Formula  Space group  Case  Method  Average volume per atom [Å³/atom]  experiment
LuAlO3  P63/mmc  -  PBE  11.6  -
ordered Ge0.25Si0.75O2  Cmmm  -  PBEsol  8.3  -
cubic CsGeI3  Pm-3m  -  AM05  41.8  CsGeI3 (R3m): volume 42.79 Å³/atom (293 K, diffraction)
Gd3AlO6  Cmc21  -  PBE+U  14.0  -
PbGePAs  R3m  pressurized to 2 GPa  PBE+D3(BJ)  27.0  -
C11b moly disilicide  -  (110) in-plane biaxial strain of +1%  CHGNet 0.3.0 (machine-learned potential)  13.7  unstrained MoSi2 (I4/mmm): volume 13.42 Å³/atom (diffraction)
Sr2SnTiO6  Amm2  -  PBE  13.2  -
CSi3  P3m1  -1% biaxial strain in the (0001) plane  GFN1-xTB (tight binding)  16.1  -
CsCNS  Pnma  (001) in-plane biaxial strain of -1%  PBEsol  25.2  unstrained CsCNS (Pnma): volume 26.31 Å³/atom (diffraction)
CoInF5  Cmcm  -  PBE+U  15.3  -
CsSnIBr2  P4/mmm  uniaxially strained by +1% along [110]  PBEsol  41.4  -
TiAl  R-3m  -  PET-MAD-S 1.6 (machine-learned potential)  16.4  -
PbSnSTe  Pmm2  (001) in-plane biaxial strain of +0.5%  LDA  29.3  -
Hf2NbTi5Si8  Pmm2  (010) in-plane biaxial strain of +1.2%  r2SCAN  15.8  -
cadmium metagermanate (CdGeO3)  R-3c  (0001) in-plane biaxial strain of -1%  MACE-MPA-0 (machine-learned potential)  10.6  unstrained CdGeO3 (C2/c): volume 13.41 Å³/atom (diffraction)
ordered SnS1.25Se0.25Te0.5  Cm  (010) in-plane biaxial strain of +3%  PBEsol  26.9  -